PuPt2 (Fd-3m): calculated and measured properties

Lattice constant a: lab: 7.633 Å (diffraction); 7.631 Å (MgCu2 type) | calculated: PBEsol 7.6 Å
Formation energy: lab: -190 kJ/mol, or -0.656 eV/atom (formation enthalpy, 298 K, Knudsen effusion mass spectrometry) | calculated: MACE-MPA-0 (machine-learned potential) -0.929 eV/atom; PET-OMat-S (machine-learned potential) -0.904 eV/atom; LDA -0.875 eV/atom; PBE -0.842 eV/atom; rMS-RPBEl -0.968 eV/atom; PBEsol -0.929 eV/atom; r2SCAN -1.027 eV/atom
Band gap: lab: 0 eV (MgCu2 type, metallic, no gap) | calculated: optB86b-vdW 0.00 eV; PBEsol 0.00 eV; HSE06 0.00 eV; LDA (VWN) 0.00 eV; PBE 0.00 eV; v2-sregTM 0.00 eV; SOGGA 0.00 eV; optB86b-vdW+SOC 0.00 eV; LDA 0.00 eV; r2SCAN 0.00 eV; rev-vdW-DF2 0.00 eV; rMS-RPBEl 0.00 eV; HSE12 0.00 eV; WC 0.00 eV
Volume: lab: 18.53 Å³/atom (diffraction) | calculated: PBEsol 18.29 Å³/atom; HISS 18.74 Å³/atom; PBE 19.19 Å³/atom; MACE-MPA-0 (machine-learned potential) 19.31 Å³/atom; SevenNet-0 (machine-learned potential) 18.73 Å³/atom; LDA 17.87 Å³/atom; rMS-RPBEl 18.28 Å³/atom; HSE06 18.85 Å³/atom; PET-OMat-S (machine-learned potential) 19.07 Å³/atom; HSE12 18.81 Å³/atom; SOGGA 17.95 Å³/atom; r2SCAN 19.04 Å³/atom